{"compound": "orthorhombic bismuth vanadate (BiVO4)", "space_group": "Cmmm, #65", "method": "PET-MAD-S 1.6 (machine-learned potential)", "G_Hill [GPa]": 65.82, "Young's modulus (Voigt–Reuss–Hill average) [GPa]": 173.2, "ν_VRH": 0.315, "longitudinal acoustic velocity (polycrystalline average) [km/s]": 5.898, "transverse wave speed c_T in a polycrystalline solid [km/s]": 3.063, "θ_D^el [K]": 436.5}
{"compound": "HfTi2TaN4", "space_group": "P3m1", "system": "+3.6% shear strain between [0001] and [1-100]", "method": "DFT (PBEsol)", "electronic density of states near the Fermi level (within about 0.4 eV) [states/eV per atom]": 0.372}
{"compound": "cubic Fe2GeMn", "space_group": "Fm-3m, #225", "method": "AM05", "remark": "not the ground state", "net magnetic moment μ [μ_B/atom]": 0.76, "expt.": "Fe2GeMn (alloy, P63/mmc): saturation moment per atom = 1.375 μB (saturation magnetization)"}
{"compound": "BaLaCu2O6", "space_group": "P4/mmm", "method": "AM05", "remark": "doubtful: it includes the strain energy of another functional's geometry", "E_form [eV per atom]": -1.71}
{"compound": "tetragonal BePb4SSe4", "space_group": "I4mm, #107", "method": "r²SCAN+rVV10", "hole effective mass (harmonic mean over directions) [m_0]": 0.406}
{"compound": "cubic sodium fluoride (NaF)", "space_group": "F-43m, #216", "method": "PET-MAD-S 1.6 (machine-learned potential)", "bulk modulus K [GPa]": 37, "expt.": "NaF (Fm-3m): bulk modulus = 46.5 GPa (ultrasonic)"}
{"compound": "monoclinic Cu3InO2", "space_group": "P2, #3", "system": "(001) plane strained biaxially by +1.2%", "method": "DFT (PBE)", "computed band gap [eV]": 0.00}
{"compound": "orthorhombic NaO6YZr2", "space_group": "Amm2, #38", "system": "input geometry with Cm symmetry", "method": "HSE06@PBE", "computed smallest direct gap [eV]": 5.390}